We ran r²SCAN on the neutral Zr self-interstitial in tetragonal ZrO₂ (O-rich environment, 48 atoms per supercell) (remark: doubtful: it includes the strain energy of another functional's geometry) and found that its energy of formation is 14.90 eV.
When thortveitite-type Mg2As2O7 [C2/m] is calculated with PBE, the mean atomic volume is 12.3 Å^3/atom. In the lab, it shows a volume of 11.77 Å³/atom (diffraction).
When the Ga₂Al₂GeO₈ (001) surface [C2/m] (22.9-Å-thick slab) is calculated with PBEsol, the EA is 5.29 eV.
We ran PBE on the ZnSe (110) surface (12.0-Å-thick slab) and found that its ionization potential is 5.70 eV. Experimentally, it has an ionisation energy of 6.82 eV ((110) face).
We ran LDA on the TiN (001) surface (18.8-Å-thick slab) and found that its ⟨dNN⟩ is 2.052 Å, its distance between the top and bottom atomic planes of the slab is 16.79 Å and its closest atom–atom distance is 1.955 Å.
We ran PBE+D3(BJ) on Se substituting for N (site 2 of 2) in beta-Si3N4 [P63/m] (1 in 16) (remark: doubtful: it includes the strain energy of another functional's geometry) and found that its energy of substitution is 6.61 eV.
We ran LDA on Ga₆As₂PSb₃ [P31m] and found that its formation energy from the elements is -0.18 eV/atom.
When the (001) surface of stishovite (SiO2) [P42/mnm] (6.7 Å film) is calculated with PBE, the ionization potential is 6.90 eV. In the lab, SiO2 (amorphous) shows an ionisation energy of 9.4 eV.